| Crystal | Symmetry | System | Functional | Remark | Result | observed |
|---|---|---|---|---|---|---|
| C10H10I4N2Pt | C2/m | - | optB88-vdW | - | theoretical min. direct gap 0.305 eV | - |
| Hg8Ge | No. 139 | - | r2SCAN+rVV10+SOC | - | average DOS within approximately ±0.2 eV of the Fermi level 0.387 states/eV per atom | - |
| PuSb | No. 225 | +0.75% isotropic strain within the (001) plane | PBEsol | - | mean atomic volume 29 Å³/atom | unstrained PuSb (Fm-3m): volume 30.15 Å³/atom (diffraction) |
| In3Al3P2As4 | No. 156 | - | AM05 | - | theoretical E_gap 0.6 eV | - |
| Na2PdS2 | No. 36 | - | PET-OMat-S (machine-learned potential) | - | formation energy -0.9 eV/atom | - |
| hexagonal Mn5Ge3 | No. 193 | +2.4% isotropic strain within the (0001) plane | r2SCAN | - | magnetic moment 1.9 Bohr magnetons per atom | unstrained Mn5Ge3 (D8_8, P63/mcm): saturation moment per atom 1.56 μB (0 K) |
| TiMo3SSe7 | Cm | at 1 GPa | rev-vdW-DF2 | - | mean atomic volume 20 Å³/atom | - |
| BaHfAs2O8 | No. 164 | - | PBEsol | - | optical constant k at λ = 193 nm 0.984 | - |
| La2Au6Al | No. 164 | - | PBEsol | doubtful | average DOS within approximately ±0.2 eV of the Fermi level 0.424 states/eV per atom | - |
| HfTaC2 | R-3m | -3% biaxial strain in the (10-10) plane | r2SCAN | - | average DOS within approximately ±0.2 eV of the Fermi level 0.249 states/eV per atom; average Fermi velocity 7.967 10⁵ m/s; mean in-plane stress σ_∥ (positive = tensile) -21.88 GPa | - |
| WCo5 | Amm2 | on the lattice of WIr5 | PBEsol | - | average DOS within approximately ±0.2 eV of the Fermi level 1.328 states/eV per atom; spin polarization near the Fermi level -44.10 %; maximum local spin moment 1.859 Bohr magnetons | - |
| Rh3Ni2Cu | No. 156 | - | TM | - | average DOS within approximately ±0.2 eV of the Fermi level 1.389 states/eV per atom; spin polarization near the Fermi level -19.27 %; maximum local spin moment 0.805 Bohr magnetons | - |
| CoNi12Ag3 | No. 123 | - | PET-OMat-S (machine-learned potential) | - | second-order elastic constant C44 100.3 GPa; ν_H 0.318; polycrystalline longitudinal sound velocity 5.364 km s⁻¹; isotropic aggregate V_S 2.770 km s⁻¹; Debye temperature from elastic wave velocities 403.2 K | - |
| PbZnTe2 | P3m1 | - | HSE06 | - | theoretical min. direct gap 1.609 eV | - |
| hcp Ni | - | - | WC | - | average DOS within approximately ±0.2 eV of the Fermi level 1.980 states/eV per atom; average Fermi velocity 2.163 10⁵ m/s; spin polarization near the Fermi level -82.68 %; maximum local spin moment 0.658 Bohr magnetons | Ni (Fm-3m): ordered moment 0.6 μB (for Ni, reduced to saturation at 0 K) |
| BaAl2Ga2O7 | No. 176 | - | PBEsol | - | theoretical min. direct gap 4.026 eV | - |